Relaxed structures from a DFT study of Ca on As's site in As2Se3 (P21/c)

They can include metastable forms and reference structures, such as a clean host or a free molecule. Learned potentials proposed many of the starting structures, and made any amorphous part.

A periodic cell (As23CaSe36, charge -1), relaxed in r2SCAN+rVV10:
60
Lattice="0 9.9959 0 0.1042 0 12.0943 12.9675 0 0.0064" pbc="T T T"
As 3.727 6.793 0.142
As 12.396 6.779 0.077
As 8.112 6.731 0.15
Se 4.443 8.854 1.149
Se 8.779 8.797 1.159
Se 12.92 8.847 1.166
Se 2.107 2.038 1.489
Se 6.226 2.016 1.485
Se 10.6 1.966 1.465
Se 10.92 5.892 1.805
Se 2.19 6.002 1.832
Se 6.578 5.939 1.869
As 10.324 7.996 2.843
As 5.983 8.077 2.838
As 1.577 8.176 2.815
As 0.432 2.787 3.246
As 4.825 3.04 3.204
As 9.293 3.045 3.251
Se 0.132 0.627 4.17
Se 4.249 0.939 4.234
Se 8.686 0.868 4.293
Se 8.849 6.97 4.528
Se 0.271 7.06 4.555
Se 4.567 7.06 4.551
Se 1.973 3.798 4.849
Se 6.46 3.799 4.845
Se 10.891 3.788 4.766
As 2.693 1.813 5.93
As 7.072 1.757 5.907
As 10.24 8.115 6.14
As 1.647 8.319 6.135
Ca 11.114 1.333 6.174
As 5.991 8.229 6.176
Se 11.05 6.11 7.177
Se 6.593 6.157 7.226
Se 2.279 6.254 7.198
Se 8.56 2.901 7.504
Se 4.135 3.078 7.478
Se 12.909 3.112 7.67
Se 0.097 9.174 7.847
Se 8.779 8.987 7.887
Se 4.498 9.114 7.89
As 8.177 6.87 8.908
As 3.849 7.001 8.878
As 12.525 7.023 8.866
As 2.694 2.119 9.207
As 7.079 1.958 9.251
As 11.577 2.092 9.305
Se 6.53 4.088 10.241
Se 2.311 4.209 10.338
Se 10.784 4.118 10.354
Se 6.809 7.927 10.619
Se 2.473 8.037 10.606
Se 11.081 8.012 10.57
Se 4.323 1.224 10.826
Se 8.611 1.167 10.928
Se 0.155 1.288 10.982
As 4.946 3.229 11.948
As 9.27 3.204 12.017
As 0.813 3.311 12.065

A periodic cell (As23CaSe36, charge +1), relaxed in r2SCAN+rVV10 with forces of up to 0.11 eV/Å left:
60
Lattice="0 9.9959 0 0.1042 0 12.0943 12.9675 0 0.0064" pbc="T T T"
As 3.751 6.794 0.122
As 12.419 6.786 0.068
As 8.109 6.785 0.15
Se 2.447 1.816 0.947
Se 4.47 8.813 1.19
Se 8.779 8.809 1.216
Se 12.948 8.808 1.207
Se 10.534 2.04 1.46
Se 6.381 2.122 1.545
Se 2.219 5.923 1.797
Se 10.91 5.86 1.757
Se 6.612 5.913 1.869
As 10.346 7.938 2.842
As 1.621 8.051 2.815
As 5.985 8.018 2.879
As 4.902 3.069 3.251
As 9.334 3.066 3.277
As 0.099 2.721 3.44
Se 0.057 0.503 4.191
Se 4.333 0.925 4.203
Se 8.719 0.912 4.291
Se 8.89 6.867 4.529
Se 0.283 6.975 4.553
Se 4.569 6.987 4.582
Se 11.196 3.695 4.725
Se 1.898 3.695 4.782
Se 6.448 3.804 4.964
As 2.657 1.679 5.809
As 7.071 1.717 5.922
As 10.248 8.055 6.123
As 1.67 8.235 6.119
As 5.963 8.214 6.191
Ca 11.116 1.118 6.268
Se 11.014 6.115 7.239
Se 2.3 6.21 7.221
Se 6.597 6.179 7.287
Se 8.59 2.862 7.499
Se 3.906 3.001 7.488
Se 12.971 3.065 7.687
Se 8.791 9.021 7.844
Se 0.113 9.134 7.825
Se 4.447 9.121 7.89
As 8.181 6.947 8.941
As 3.848 7.028 8.908
As 12.546 7.024 8.894
As 2.111 2.304 8.979
As 7.179 1.888 9.268
As 11.45 2.108 9.358
Se 6.554 4.038 10.176
Se 10.788 4.201 10.333
Se 2.059 4.332 10.275
Se 6.806 8.007 10.64
Se 11.112 8.04 10.581
Se 2.475 8.082 10.638
Se 8.718 1.183 10.96
Se 12.938 1.275 11.031
Se 3.971 1.457 11.187
As 9.235 3.304 11.977
As 5.136 3.409 12.035
As 0.819 3.308 12.055

A periodic cell (As23CaSe36, net moment 1 μB), relaxed in r2SCAN+rVV10 with forces of up to 0.10 eV/Å left:
60
Lattice="0 9.9959 0 0.1042 0 12.0943 12.9675 0 0.0064" pbc="T T T"
As 3.708 6.822 0.123
As 8.075 6.769 0.143
As 12.384 6.814 0.059
Se 8.738 8.809 1.195
Se 4.404 8.861 1.179
Se 12.904 8.856 1.194
Se 10.655 2.037 1.433
Se 2.046 2.091 1.442
Se 6.249 2.055 1.503
Se 6.532 5.934 1.843
Se 10.894 5.885 1.755
Se 2.178 5.973 1.802
As 10.298 7.959 2.84
As 1.576 8.117 2.809
As 5.944 8.052 2.853
As 9.363 3.045 3.237
As 4.845 3.052 3.23
As 0.426 2.694 3.361
Se 0.137 0.535 4.209
Se 4.261 0.933 4.225
Se 8.777 0.881 4.29
Se 8.853 6.89 4.526
Se 11.122 3.745 4.644
Se 0.266 7.01 4.553
Se 4.532 7.008 4.557
Se 1.968 3.764 4.898
Se 6.478 3.781 4.873
As 7.109 1.723 5.889
As 2.717 1.756 5.946
As 10.229 8.069 6.128
As 1.651 8.26 6.133
Ca 11.138 1.274 6.233
As 5.949 8.201 6.168
Se 11.015 6.08 7.193
Se 2.26 6.217 7.237
Se 6.548 6.148 7.252
Se 8.574 2.883 7.486
Se 4.141 3.031 7.501
Se 12.94 3.069 7.678
Se 8.759 8.989 7.849
Se 0.097 9.14 7.836
Se 4.46 9.124 7.873
As 8.141 6.899 8.909
As 3.83 7.024 8.894
As 12.509 7.005 8.869
As 2.685 2.132 9.247
As 7.091 1.958 9.276
As 11.554 2.089 9.299
Se 6.572 4.107 10.251
Se 10.766 4.142 10.303
Se 2.299 4.243 10.335
Se 6.786 7.98 10.618
Se 11.074 8.038 10.556
Se 2.445 8.082 10.606
Se 8.635 1.186 10.944
Se 4.337 1.277 10.879
Se 13.059 1.324 11.03
As 4.987 3.3 11.975
As 9.272 3.256 11.987
As 0.756 3.389 12.036

A periodic cell (As23CaSe36, charge -1), relaxed in r2SCAN+rVV10:
60
Lattice="0 9.9959 0 0.1042 0 12.0943 12.9675 0 0.0064" pbc="T T T"
As 12.408 6.763 0.142
As 3.783 6.743 0.158
As 8.14 6.774 0.16
Se 0.128 8.829 1.165
Se 4.43 8.806 1.189
Se 8.774 8.842 1.19
Se 6.231 2.046 1.463
Se 10.579 2.02 1.474
Se 2.041 2.071 1.454
Se 2.232 5.923 1.851
Se 6.612 5.938 1.869
Se 10.911 5.954 1.881
As 1.643 8.044 2.866
As 6.006 8.053 2.862
As 10.353 8.085 2.862
As 0.645 3.069 3.128
As 4.819 3.025 3.231
As 9.155 3.006 3.183
Se 0.063 0.932 4.09
Se 8.524 0.899 4.199
Se 4.306 0.914 4.258
Se 0.249 7.007 4.589
Se 4.626 7.031 4.606
Se 8.954 7.046 4.583
Se 10.717 3.753 4.848
Se 2.221 3.862 4.799
Se 6.435 3.832 4.883
As 11.519 1.719 5.859
As 2.704 1.829 5.936
As 7.057 1.777 5.924
As 1.633 8.233 6.195
As 10.415 8.198 6.165
As 6.009 8.263 6.204
Se 2.284 6.18 7.246
Se 6.786 6.24 7.241
Se 10.957 6.128 7.251
Se 12.862 2.82 7.428
Se 4.107 3.009 7.549
Se 8.517 2.99 7.563
Se 4.485 9.068 7.917
Se 8.892 9.162 7.858
Se 0.133 9.041 7.96
As 3.883 6.937 8.9
As 12.499 6.899 8.945
As 8.322 7.037 8.938
Ca 10.913 1.461 9.114
As 2.644 1.964 9.257
As 6.996 2.058 9.257
Se 2.091 4.083 10.23
Se 10.886 4.107 10.344
Se 6.432 4.158 10.263
Se 2.51 7.967 10.628
Se 6.851 8.001 10.632
Se 11.098 7.987 10.629
Se 0.161 1.032 10.868
Se 4.302 1.212 10.901
Se 8.566 1.272 10.953
As 0.515 3.093 11.874
As 4.897 3.255 11.979
As 9.358 3.371 11.966

A periodic cell (As23CaSe36, charge +1), relaxed in r2SCAN+rVV10:
60
Lattice="0 9.9959 0 0.1042 0 12.0943 12.9675 0 0.0064" pbc="T T T"
As 0.853 3.662 0.051
As 3.81 6.872 0.111
As 12.469 6.862 0.113
As 8.115 6.727 0.164
Se 0.05 8.961 1.101
Se 8.772 8.784 1.194
Se 4.507 8.896 1.176
Se 2.101 2.143 1.451
Se 6.279 2.065 1.518
Se 10.482 2.009 1.588
Se 11.008 5.936 1.823
Se 2.266 6.075 1.826
Se 6.563 5.905 1.856
As 1.651 8.218 2.781
As 6.01 8.033 2.86
As 10.35 8.014 2.851
As 0.598 3.068 3.179
As 9.053 3.026 3.284
As 4.862 3.08 3.265
Se 0.083 0.892 4.028
Se 8.46 0.865 4.199
Se 4.252 0.962 4.235
Se 8.968 6.891 4.535
Se 0.314 7.111 4.513
Se 4.553 7.03 4.551
Se 10.731 3.713 4.871
Se 2.128 3.887 4.851
Se 6.423 3.804 4.97
As 11.481 1.639 5.793
As 7.023 1.695 5.946
As 2.657 1.817 5.922
As 10.404 8.023 6.13
As 5.99 8.218 6.14
As 1.663 8.314 6.164
Se 6.617 6.172 7.238
Se 2.294 6.263 7.214
Se 11.045 6.006 7.255
Se 12.765 2.593 7.487
Se 4.101 2.996 7.542
Se 8.563 2.833 7.572
Se 8.786 8.963 7.761
Se 4.51 9.123 7.857
Se 0.124 9.033 7.977
Ca 10.768 0.946 8.868
As 8.201 6.897 8.906
As 12.575 6.86 8.914
As 3.883 7.039 8.885
As 7.004 1.961 9.257
As 2.744 2.06 9.324
Se 6.569 4.111 10.235
Se 2.322 4.254 10.25
Se 11.038 3.637 10.39
Se 6.837 7.944 10.619
Se 11.094 7.95 10.56
Se 2.514 8.097 10.606
Se 4.371 1.266 10.942
Se 8.538 1.085 10.957
Se 12.554 1.971 11.086
As 9.244 3.138 12.049
As 5.036 3.317 11.989

A periodic cell (As23CaSe36, charge +3), relaxed in r2SCAN+rVV10 with forces of up to 0.12 eV/Å left:
60
Lattice="0 9.9959 0 0.1042 0 12.0943 12.9675 0 0.0064" pbc="T T T"
As 3.757 6.885 0.114
As 12.434 6.908 0.116
As 8.056 6.73 0.157
Se 0.059 8.975 1.137
Se 8.684 8.762 1.237
Se 4.427 8.875 1.245
Se 10.582 2.007 1.48
Se 1.97 2.108 1.536
Se 6.327 2.11 1.539
Se 6.501 5.871 1.84
Se 10.956 5.921 1.769
Se 2.189 6.013 1.806
As 10.305 7.978 2.838
As 1.624 8.129 2.808
As 5.946 7.969 2.892
As 0.315 2.929 3.116
As 9.108 3.011 3.224
As 4.996 3.118 3.306
Se 12.772 0.809 4.112
Se 4.363 0.94 4.178
Se 8.709 0.854 4.254
Se 8.928 6.875 4.534
Se 0.257 7.032 4.538
Se 4.48 6.94 4.564
Se 10.702 3.858 4.845
Se 6.607 3.776 4.973
Se 1.831 3.622 5.106
As 7.147 1.642 5.936
As 11.558 1.878 5.879
As 2.945 1.545 6.006
As 5.924 8.136 6.134
As 10.322 8.054 6.121
As 1.632 8.276 6.122
Se 0.353 3.265 6.925
Se 6.501 6.118 7.285
Se 11.022 6.111 7.302
Se 2.237 6.285 7.267
Se 4.233 2.952 7.541
Se 8.568 2.782 7.638
Se 8.637 8.932 7.725
Se 4.485 9.15 7.846
Se 0.127 9.171 7.919
As 8.109 6.876 8.916
As 12.549 7.039 8.928
As 3.835 7.094 8.916
Ca 10.567 0.725 8.984
As 6.957 1.925 9.295
As 2.83 2.058 9.349
Se 11.125 3.537 10.163
Se 6.536 4.101 10.244
Se 2.398 4.25 10.302
Se 6.776 7.962 10.629
Se 11.022 8.015 10.586
Se 2.473 8.157 10.632
Se 12.694 1.893 10.788
Se 8.475 1.077 11.03
Se 4.368 1.251 11.028
As 9.355 3.16 11.924
As 5.037 3.343 12.016
As 0.901 3.599 12.08

A periodic cell (As23CaSe36, atomic moments summing to 0.7 μB), relaxed in r2SCAN+rVV10 with forces of up to 0.11 eV/Å left:
60
Lattice="0 9.9959 0 0.1042 0 12.0943 12.9675 0 0.0064" pbc="T T T"
As 3.756 6.779 0.149
As 12.381 6.805 0.13
As 8.093 6.783 0.163
Se 4.412 8.837 1.187
Se 8.728 8.842 1.209
Se 0.011 8.893 1.16
Se 2.008 2.043 1.463
Se 10.621 2.029 1.48
Se 6.271 2.098 1.481
Se 2.172 5.98 1.825
Se 6.56 5.934 1.865
Se 10.902 5.955 1.864
As 1.625 8.113 2.818
As 5.971 8.052 2.862
As 10.308 8.069 2.867
As 0.594 3.027 3.146
As 9.219 2.999 3.224
As 4.869 3.06 3.248
Se 0.051 0.884 4.121
Se 4.335 0.934 4.234
Se 8.576 0.888 4.213
Se 0.256 7.04 4.549
Se 4.574 7.034 4.598
Se 8.923 6.999 4.582
Se 2.158 3.838 4.821
Se 10.767 3.726 4.921
Se 6.503 3.829 4.887
As 11.535 1.67 5.909
As 2.761 1.811 5.925
As 7.104 1.765 5.94
As 1.631 8.243 6.184
As 10.378 8.166 6.155
As 5.977 8.261 6.185
Se 2.261 6.189 7.236
Se 6.731 6.238 7.243
Se 10.923 6.112 7.263
Se 12.898 2.733 7.511
Se 4.187 3.038 7.496
Se 8.559 2.979 7.584
Se 8.848 9.137 7.843
Se 0.096 9.024 7.947
Se 4.463 9.077 7.904
As 12.462 6.892 8.947
As 3.861 6.954 8.892
As 8.266 7.027 8.94
Ca 10.825 1.344 9.142
As 2.795 1.985 9.234
As 7.019 2.068 9.278
Se 2.131 4.074 10.232
Se 10.947 4.023 10.325
Se 6.464 4.187 10.263
Se 2.491 7.993 10.613
Se 6.818 8.021 10.635
Se 11.042 7.993 10.615
Se 0.319 1.029 10.71
Se 4.387 1.24 10.916
Se 8.547 1.286 11.01
As 0.551 3.102 11.847
As 4.944 3.301 11.988
As 9.403 3.389 11.979

A periodic cell (As23CaSe36, charge +2, atomic moments summing to 0.7 μB), relaxed in r2SCAN+rVV10 with forces of up to 0.11 eV/Å left:
60
Lattice="0 9.9959 0 0.1042 0 12.0943 12.9675 0 0.0064" pbc="T T T"
As 0.841 3.656 0.031
As 3.803 6.878 0.103
As 12.468 6.86 0.094
As 8.108 6.722 0.158
Se 0.035 8.941 1.111
Se 8.773 8.765 1.208
Se 4.492 8.889 1.196
Se 6.276 2.075 1.516
Se 2.097 2.158 1.453
Se 10.495 2.014 1.582
Se 6.552 5.897 1.847
Se 11.01 5.918 1.801
Se 2.244 6.067 1.807
As 10.369 7.987 2.841
As 1.648 8.201 2.782
As 5.999 8.011 2.869
As 0.597 3.086 3.174
As 9.051 2.999 3.286
As 4.885 3.093 3.268
Se 0.074 0.889 3.976
Se 8.478 0.841 4.194
Se 4.242 0.97 4.213
Se 8.988 6.862 4.541
Se 0.312 7.098 4.523
Se 4.536 7.008 4.555
Se 10.694 3.7 4.926
Se 2.09 3.871 4.903
Se 6.456 3.782 4.977
As 11.459 1.573 5.702
As 2.718 1.8 5.933
As 7.034 1.666 5.954
As 10.415 8.001 6.127
As 5.976 8.198 6.138
As 1.681 8.307 6.149
Se 6.586 6.158 7.246
Se 2.286 6.272 7.232
Se 11.07 6.012 7.294
Se 12.773 2.558 7.388
Se 4.138 3.002 7.545
Se 8.554 2.798 7.59
Se 8.777 8.932 7.744
Se 4.508 9.136 7.851
Se 0.15 9.096 7.963
Ca 10.683 0.924 8.913
As 8.175 6.879 8.909
As 12.583 6.94 8.929
As 3.881 7.063 8.896
As 6.985 1.932 9.277
As 2.764 2.061 9.32
Se 6.552 4.093 10.233
Se 2.311 4.253 10.232
Se 11.038 3.631 10.371
Se 6.832 7.951 10.621
Se 11.073 7.974 10.567
Se 2.509 8.121 10.614
Se 8.514 1.082 10.995
Se 4.344 1.269 10.969
Se 12.557 1.957 11.036
As 9.248 3.15 12.046
As 5.024 3.335 11.994

A periodic cell (As23CaSe36, charge +3), relaxed in r2SCAN+rVV10:
60
Lattice="0 9.9959 0 0.1042 0 12.0943 12.9675 0 0.0064" pbc="T T T"
As 3.757 6.846 0.149
As 8.063 6.805 0.158
As 12.422 6.869 0.164
Se 8.734 8.825 1.245
Se 4.388 8.878 1.231
Se 0.051 8.864 1.288
Se 10.714 1.975 1.522
Se 6.285 2.201 1.501
Se 1.912 1.723 1.692
Se 2.188 5.929 1.814
Se 10.909 5.9 1.799
Se 6.518 5.956 1.849
As 1.68 8.023 2.879
As 10.302 7.984 2.876
As 5.951 8.055 2.887
As 0.154 2.805 3.054
As 9.127 3.019 3.203
As 4.997 3.173 3.299
Se 8.667 0.891 4.246
Se 4.41 0.996 4.193
Se 12.645 0.788 4.256
Se 8.897 6.946 4.587
Se 0.292 6.992 4.615
Se 4.541 7.019 4.601
Se 10.682 3.886 4.842
Se 6.654 3.85 4.922
Se 1.835 3.638 4.976
As 2.925 1.62 5.972
As 7.177 1.745 5.961
As 11.537 1.961 6.009
As 10.33 8.138 6.141
As 1.678 8.29 6.139
As 5.962 8.243 6.17
Se 0.387 3.395 6.847
Se 6.595 6.23 7.304
Se 10.969 6.172 7.326
Se 2.298 6.312 7.275
Se 4.246 2.946 7.523
Se 8.593 2.908 7.645
Se 8.719 9.084 7.783
Se 4.489 9.2 7.883
Se 0.173 9.17 7.956
As 12.542 7.045 8.939
As 3.882 7.116 8.942
Ca 10.774 0.797 9.04
As 8.165 7.017 8.964
As 2.788 2.089 9.3
As 7.041 2.065 9.342
Se 2.256 4.334 10.048
Se 11.451 3.58 10.075
Se 6.558 4.22 10.295
Se 11.081 8.073 10.63
Se 2.465 8.106 10.66
Se 6.79 8.085 10.667
Se 8.657 1.261 11.035
Se 4.37 1.358 10.978
As 0.451 3.839 11.559
Se 0.76 1.492 11.79
As 9.704 3.287 11.857
As 4.992 3.424 11.994

A periodic cell (As23CaSe36, charge +2, atomic moments summing to 0.7 μB), relaxed in r2SCAN+rVV10 with forces of up to 0.13 eV/Å left:
60
Lattice="0 9.9959 0 0.1042 0 12.0943 12.9675 0 0.0064" pbc="T T T"
As 0.816 3.575 0.027
As 3.758 6.875 0.107
As 12.426 6.893 0.098
As 8.06 6.725 0.153
Se 0.025 8.97 1.111
Se 8.702 8.767 1.208
Se 4.439 8.881 1.21
Se 10.554 1.993 1.538
Se 2.063 2.109 1.502
Se 6.302 2.09 1.526
Se 6.509 5.885 1.843
Se 10.96 5.919 1.774
Se 2.192 6.038 1.801
As 10.308 7.984 2.828
As 1.609 8.167 2.783
As 5.95 7.995 2.874
As 0.521 3.007 3.195
As 9.116 2.996 3.258
As 4.936 3.1 3.286
Se 12.925 0.847 4.093
Se 8.61 0.842 4.232
Se 4.301 0.965 4.214
Se 8.941 6.87 4.531
Se 0.269 7.064 4.522
Se 4.492 6.972 4.557
Se 10.733 3.787 4.874
Se 2.018 3.777 4.965
Se 6.529 3.777 4.968
As 7.103 1.66 5.939
As 11.551 1.785 5.882
As 2.776 1.695 5.964
As 10.343 8.051 6.112
As 5.928 8.169 6.137
As 1.651 8.281 6.128
Se 2.239 6.265 7.25
Se 0.086 2.963 7.255
Se 6.532 6.138 7.259
Se 11.041 6.08 7.266
Se 8.57 2.82 7.605
Se 4.156 2.971 7.553
Se 8.691 8.944 7.735
Se 4.466 9.13 7.846
Se 0.139 9.127 7.936
Ca 10.654 0.846 8.876
As 8.133 6.879 8.903
As 12.552 6.986 8.916
As 3.841 7.064 8.903
As 6.989 1.938 9.276
As 2.776 2.04 9.337
Se 6.559 4.099 10.241
Se 11.111 3.559 10.272
Se 2.336 4.229 10.281
Se 6.788 7.952 10.614
Se 11.035 8.009 10.557
Se 2.475 8.134 10.618
Se 12.625 1.871 10.928
Se 8.526 1.077 10.979
Se 4.367 1.264 10.991
As 9.334 3.137 11.988
As 5.038 3.334 12.004

A periodic cell (As23CaSe36, charge +2, atomic moments summing to 0.6 μB), relaxed in r2SCAN+rVV10 with forces of up to 0.12 eV/Å left:
60
Lattice="0 9.9959 0 0.1042 0 12.0943 12.9675 0 0.0064" pbc="T T T"
As 8.066 6.78 0.181
As 3.748 6.853 0.165
As 12.432 6.881 0.15
Se 8.709 8.822 1.243
Se 0.077 8.94 1.182
Se 4.402 8.881 1.248
Se 10.67 2.045 1.467
Se 6.257 2.158 1.525
Se 1.946 2.115 1.562
Se 10.933 5.954 1.825
Se 6.524 5.935 1.875
Se 2.183 5.996 1.853
As 5.954 8.04 2.903
As 10.304 8.032 2.871
As 1.637 8.111 2.857
As 0.334 2.952 3.104
As 9.165 3.011 3.17
As 4.949 3.137 3.307
Se 8.701 0.898 4.247
Se 12.796 0.863 4.193
Se 4.336 0.967 4.203
Se 0.258 7.035 4.587
Se 4.526 7.01 4.604
Se 8.919 6.954 4.575
Se 10.686 3.878 4.837
Se 6.569 3.816 4.954
Se 1.87 3.68 5.086
As 7.15 1.71 5.936
As 11.592 1.952 5.943
As 2.936 1.626 6.03
As 10.321 8.141 6.16
As 5.957 8.212 6.183
As 1.629 8.287 6.173
Se 0.376 3.4 6.908
Se 6.594 6.189 7.3
Se 10.948 6.154 7.313
Se 2.287 6.291 7.284
Se 8.553 2.868 7.636
Se 4.247 2.99 7.56
Se 8.705 9.051 7.811
Se 4.497 9.164 7.904
Se 0.126 9.139 7.955
As 12.514 7.007 8.948
As 8.164 6.965 8.966
As 3.864 7.08 8.954
Ca 10.658 0.944 9.072
As 6.979 2.005 9.322
As 2.772 2.069 9.311
Se 11.072 3.736 10.135
Se 2.265 4.215 10.284
Se 6.503 4.162 10.276
Se 11.054 8.037 10.622
Se 6.781 8.024 10.665
Se 2.469 8.108 10.662
Se 12.974 1.413 10.867
Se 4.316 1.288 11.012
Se 8.518 1.199 11.054
As 9.485 3.291 11.862
As 0.678 3.385 11.957
As 4.956 3.374 12.005

A periodic cell (As23CaSe36, atomic moments summing to 0.6 μB), relaxed in r2SCAN+rVV10:
60
Lattice="0 9.9959 0 0.1042 0 12.0943 12.9675 0 0.0064" pbc="T T T"
As 3.773 6.791 0.126
As 8.112 6.763 0.148
As 12.45 6.831 0.124
Se 0.106 8.913 1.131
Se 4.444 8.836 1.177
Se 8.756 8.822 1.188
Se 10.536 2.042 1.523
Se 2.085 2.096 1.461
Se 6.24 2.074 1.498
Se 2.223 5.995 1.834
Se 10.97 5.957 1.843
Se 6.577 5.929 1.852
As 1.663 8.129 2.829
As 10.344 8.061 2.844
As 5.987 8.042 2.862
As 9.093 3.031 3.221
As 0.634 3.068 3.151
As 4.804 3.052 3.256
Se 0.074 0.908 4.049
Se 4.263 0.922 4.242
Se 8.468 0.898 4.181
Se 8.962 6.967 4.545
Se 0.272 7.071 4.55
Se 4.57 7.018 4.575
Se 2.163 3.871 4.844
Se 10.721 3.731 4.856
Se 6.386 3.822 4.939
As 11.489 1.668 5.801
As 7.017 1.74 5.926
As 2.646 1.803 5.921
As 10.396 8.113 6.141
As 5.976 8.232 6.172
As 1.633 8.287 6.182
Se 10.985 6.071 7.249
Se 2.26 6.226 7.226
Se 6.692 6.198 7.235
Se 12.814 2.658 7.457
Se 8.52 2.916 7.563
Se 4.068 2.973 7.556
Se 8.807 9.07 7.789
Se 4.483 9.096 7.889
Se 0.113 9.056 7.97
Ca 10.772 1.18 8.936
As 12.525 6.895 8.919
As 3.863 6.98 8.882
As 8.244 6.978 8.916
As 2.683 1.976 9.29
As 6.98 2.018 9.257
Se 2.125 4.115 10.233
Se 6.465 4.145 10.24
Se 10.986 3.796 10.325
Se 2.495 8.025 10.607
Se 6.825 7.986 10.618
Se 11.096 7.985 10.591
Se 4.32 1.249 10.936
Se 8.522 1.198 10.962
Se 12.737 1.38 11.083
As 0.68 3.33 12.032
As 4.954 3.302 11.991
As 9.344 3.278 11.961

A periodic cell (As47CaSe72, atomic moments summing to 0.7 μB), relaxed in r2SCAN+rVV10:
120
Lattice="0.1042 9.9959 12.0943 -0.1042 9.9959 -12.0943 -12.9675 9.9959 -0.0064" pbc="T T T"
Se -2.481 12.008 -10.628
Se -6.445 15.881 -10.254
As -11.388 17.974 -9.29
As -3.844 13.006 -8.867
Se -0.082 10.837 -8
Se -4.479 10.881 -7.909
Se -12.784 16.969 -7.539
Se -8.438 16.988 -7.523
Se -2.234 13.749 -7.213
Se -6.602 13.778 -7.213
As -5.967 11.71 -6.183
As -1.521 11.694 -6.2
As -10.303 21.763 -6.176
As -2.677 8.202 -5.98
As -11.394 18.228 -5.965
As -7.034 18.226 -5.935
Se -2.118 6.16 -4.871
Se -10.754 16.198 -4.874
Se -6.401 16.188 -4.852
Se -2.119 16.16 -4.84
Se -0.181 12.758 -4.584
Se -8.913 12.996 -4.594
Se -4.549 12.949 -4.546
Se -4.212 9.139 -4.269
Se -12.904 19.06 -4.2
Se -8.553 19.092 -4.225
Se -4.236 19.094 -4.224
As -0.517 6.933 -3.22
As -4.797 7.026 -3.186
As -9.158 16.986 -3.22
As -4.809 16.985 -3.197
As -0.556 16.972 -3.177
Ca -2.335 11.467 -2.996
As -10.315 11.992 -2.868
As -10.277 21.938 -2.873
As -6 21.987 -2.853
As -6.088 12.016 -2.835
Se -10.905 14.111 -1.881
Se -6.627 14.143 -1.856
Se -10.938 24.02 -1.857
Se -2.283 4.102 -1.843
Se -2.31 14.107 -1.796
Se -6.232 7.988 -1.464
Se -1.939 7.958 -1.502
Se -10.55 18.002 -1.489
Se -6.237 17.987 -1.476
Se -1.946 18.025 -1.465
Se -12.902 21.064 -1.426
Se -0.09 1.218 -1.186
Se -8.718 11.218 -1.204
Se -8.679 21.174 -1.207
Se -4.427 21.192 -1.184
Se -4.563 11.216 -1.122
As -12.519 23.061 -0.217
As -3.793 3.247 -0.116
As -12.4 13.263 -0.146
As -8.124 13.274 -0.119
As -3.738 13.337 -0.135
As -8.099 23.223 -0.128
As -4.831 6.735 0.124
As -0.486 6.801 0.112
As -4.837 16.748 0.117
As -0.591 16.687 0.085
As -9.169 16.764 0.113
As -9.172 26.707 0.111
Se -12.873 28.728 1.147
Se -8.531 8.769 1.173
Se -4.19 8.786 1.18
Se -8.528 18.804 1.188
Se -4.223 18.799 1.191
Se -12.862 18.873 1.15
Se -10.97 12.024 1.41
Se -2.37 11.957 1.439
Se -6.736 12.025 1.469
Se -11.025 21.972 1.467
Se -6.685 22.002 1.474
Se -1.975 5.921 1.836
Se -10.714 15.941 1.823
Se -6.355 15.895 1.842
Se -2.081 15.876 1.838
Se -10.69 25.85 1.819
As -6.941 8.003 2.834
As -2.61 8.018 2.848
As -6.953 18.003 2.845
As -2.618 18.01 2.821
As -11.28 18.064 2.826
As -3.775 12.937 3.166
As -12.391 12.986 3.16
As -8.085 13.045 3.214
As -12.424 22.976 3.171
As -8.089 22.995 3.212
Se -4.38 10.846 4.208
Se -8.676 10.923 4.189
Se -0.045 10.88 4.221
Se -8.673 20.879 4.209
Se -12.679 17.022 4.547
Se -4.008 6.969 4.56
Se -8.355 16.99 4.58
Se -4.02 17.002 4.563
Se -10.845 13.804 4.828
Se -6.452 13.799 4.84
Se -2.221 13.76 4.839
Se -10.843 23.772 4.839
As -5.875 11.749 5.924
As -1.572 11.729 5.925
As -10.203 21.735 5.914
As -2.618 8.208 6.162
As -11.301 18.237 6.174
As -6.972 18.249 6.157
Se -10.679 16.177 7.229
Se -6.238 16.226 7.224
Se -8.784 13.012 7.485
Se -4.474 12.988 7.513
Se -0.181 12.982 7.514
Se -12.822 19.08 7.891
Se -8.468 19.073 7.897
As -9.074 16.947 8.876
As -1.581 11.983 9.252
Se -6.485 14.106 10.241
Se -10.459 17.956 10.615
